Simulation summary

crystal; symmetry; system; expt.; functional; remark; result
CePdIn₄; Cmcm; -; -; r2SCAN; doubtful; cell volume per atom 23.8 Å3/atom
Y₂AuCuSi₂; P-6m2; -; -; r2SCAN; -; cell volume per atom 19.7 Å3/atom
YbCuSb2; P4/nmm; -; -; r2SCAN; doubtful; density of electronic states g(E) within roughly 0.2 eV on either side of the Fermi level 0.914 states/eV per atom
GaAlPAs; P3m1; Te_P, site fraction 1/9; -; HSE06; doubtful: it includes the strain energy of another functional's geometry; energy of substitution 1.69 eV
(101) LaPd₄In₂ surface; I4/mmm; thickness t = 8.7 Å; -; PBEsol; -; specific surface energy 1.19 J/m^2
Mg₂GeSe₄; I-42m; -; -; PBEsol; -; m_e* 0.72 m₀
zircon-type LuVO4; I41/amd; Sb substituting for Lu, 1 in 6; LuVO4 (I41/amd): optical gap = 3.76 eV (at an unstated temperature, by optical absorption, on a single crystal); HSE06; -; "calculated widest band gap in the vicinity of the Fermi level 3.394 eV; calculated highest occupied to lowest unoccupied eigenvalue gap 3.394 eV"
TiNb3Mo4; Pmmm; -; -; r²SCAN+SOC; -; density of electronic states g(E) within roughly 0.4 eV on either side of the Fermi level 0.941 states/eV per atom